At the HSE06@PBE level, ordered W₀.₅Mo₀.₅SSe [Pm] (ε_biax = +1% in the (001) plane) shows a theoretical band gap of 1.10 eV. When W0.5Mo0.5SSe (alloy, P63/mmc) is measured, the optical gap is 1.74 eV (nanostructure, UV-Vis absorbance). According to GW (G0W0@PBE), Ge₂O₅Sc₂ [P-3m1] has a theoretical band gap of 1.43 eV. According to HSE03, the chromium gold oxide CrAuO₂ [R-3m] (under 10 GPa pressure) has a theoretical band gap of 1.74 eV. At the PBE0 level, the sodium copper oxide Na₃CuO₃ [P4₂/mnm] shows a theoretical band gap of 3.54 eV. According to PBE0@PBE, ordered WS₁.₇₅Se₀.₂₅ [P3m1] has a theoretical band gap of 1.86 eV. According to DFT (PBE), Sc2AsPO8 [I-4m2] (+1.5% biaxial strain in the (001) plane) has a theoretical band gap of 4.19 eV. At the HSE06@PBE level, ordered Mg₀.₅Zn₀.₅In₂O₄ [F-43m] shows a theoretical band gap of 3.19 eV. According to GW (G0W0@LDA), wurtzite CSi (ε_biax = -0.5% in the (0001) plane) has a theoretical band gap of 3.15 eV. Measurements on unstrained CSi (2H, P63mc) find a band gap of 3.3 eV. According to GW (G0W0@PBE), TiO2 [P6222] has a theoretical band gap of 5.50 eV. In experiments on TiO2 (phase not stated), the band gap is 3.2 eV (pure). At the GW (G0W0@PBE) level, CaTiO3 [Amm2] shows a theoretical band gap of 4.12 eV. Experimentally, CaTiO3 (perovskite, Pnma) has a band gap of 3.5 eV (approximate). At the B3LYP level, ordered W₀.₅Mo₀.₅S₂ [P-6m2] (+3.6% shear, axes [1-100] and [0001]) shows a theoretical band gap of 1.82 eV. In experiments on unstrained W0.5Mo0.5S2 (alloy, P63/mmc), the band gap is 1.4 eV (photoluminescence at ambient conditions). At the rSCAN level, the cadmium zinc oxide CdZn₂O₃ [P3m1] shows a theoretical band gap of 0.44 eV. According to GW (G0W0@PBE), Ca₂HN [P-3m1] (uniaxial strain ε = -1% along [0001]) has a theoretical band gap of 2.42 eV. According to GW (G0W0@PBE), ZrSiO4 [P-4m2] has a theoretical band gap of 3.66 eV. Measurements on ZrSiO4 (phase not stated) find a band gap of 6.5 eV (approximate). According to HSE06@PBE, GaAl2PAs2 [P3m1] (at 6 GPa) has a theoretical band gap of 1.84 eV. According to PBE+D3(BJ), SSeSn [Cm] (uniaxial strain ε = +2% along [010]) has a theoretical band gap of 0.57 eV. In experiments on SSeSn (alloy, P-3m1), the band gap is 1.59 eV (nanostructure, diffuse reflectance). At the PBE+D3 level, KO₃Sb [Pnma] (remark: doubtful: the gap is so narrow that the bands may be crossed or inverted) shows a theoretical band gap of 0.09 eV. At the DFT (PBEsol) level, the cadmium aluminum tin antimonide CdAl₂SnSb₄ [Cm] shows a theoretical band gap of 0.00 eV. According to GW (G0W0@PBE), the gallium aluminum arsenide Ga₂AlAs₃ [P3m1] has a theoretical band gap of 1.52 eV. At the DFT (PBE) level, O₈Si₂SnTi [P3] (P3-ordered, unlike-pair fraction 88%) shows a theoretical band gap of 2.99 eV. According to WC, Co3NiSi4 [R3] (-2% biaxial strain in the (0001) plane) has a theoretical band gap of 0.00 eV. According to hybrid DFT (HSE06), GaAs [F-43m] (on the lattice of GaP) has a theoretical band gap of 1.86 eV. Experiment gives unstrained GaAs (F-43m) a band gap of 1.43 eV (bulk). At the DFT (PBEsol) level, a sheet of FePTe3 (+2% uniaxial strain in its plane, at right angles to a shortest lattice vector) (remark: doubtful: the gap is so narrow that the bands may be crossed or inverted) shows a theoretical band gap of 0.04 eV. According to DFT (PBEsol), ordered Al₀.₅In₀.₅N [R-3m] has a theoretical band gap of 1.93 eV. Experimentally, Al0.5In0.5N (alloy, wurtzite, P63mc) has an optical gap of 2.56 eV (film, sputtered on sapphire, degenerate n-type 10^20-10^21 cm-3, Burstein-Moss shifted).